Computed values

[DFT-r2SCAN] CaBe2Ge2-type GdIr2Si2: net magnetic moment μ = 0.00 μB/atom
[r2SCAN+rVV10] Pd1 Rb2 S6 (space group Pccm): formation energy from the elements = -0.59 eV per atom
[r2SCAN+rVV10] Te6BrCl2 (space group Cm): formation energy from the elements = -0.28 eV per atom
[PBE+U] Ba4CoO5 (space group P4/nmm): formation energy from the elements = -2.47 eV per atom
[DFT-PBE] Eu1 In2 (space group Cmmm): highest magnetic moment on any atom = 6.85 Bohr magnetons, saturation magnetization = 1.00 T, modulus of the electron spin polarization P(E_F) = 25 %, energy of the lowest non-ferromagnetic order relative to the ferromagnetic state = 0.0 meV per magnetic atom
[DFT-r2SCAN] Br4 Nb1 (space group C2/m): net magnetic moment μ = 0.00 μB/atom
[r2SCAN+rVV10] Cs1 Sb2 Zn1 (space group P4/nmm): mass density = 5.43 g/cm^3, energy relative to competing phases = 40 meV/atom, crystal binding energy relative to isolated atoms = 2.35 eV per atom, N(E_F) = 0.30 per eV per atom
[DFT-PBE] F6 Na1 Rb2 Y1 (space group Fm-3m): mass density = 3.60 g/cm^3, energy relative to competing phases = -12 meV/atom, crystal binding energy relative to isolated atoms = 4.70 eV per atom
[DFT-r2SCAN] GdGa4 (space group Imma): shear modulus = 40 GPa, E-modulus = 102 GPa
[r2SCAN+U+rVV10] FeBr2·2H2O (space group C2/m): highest magnetic moment on any atom = 3.42 Bohr magnetons, saturation magnetization = 0.00 T, energy of the lowest non-ferromagnetic order relative to the ferromagnetic state = -2 meV per magnetic atom
[DFT-r2SCAN] Cl4 Gd1 Na1 (space group P-1): highest magnetic moment on any atom = 6.94 Bohr magnetons, saturation magnetization = 0.53 T, energy of the lowest non-ferromagnetic order relative to the ferromagnetic state = 0.0 meV per magnetic atom
[DFT-r2SCAN] As1 Mn1 Ru1 (space group Ima2): net magnetic moment μ = 1.36 μB/atom [measured: As1 Mn1 Ru1 (P-62m): net moment = 1.32 μB/atom (from the saturation magnetisation)]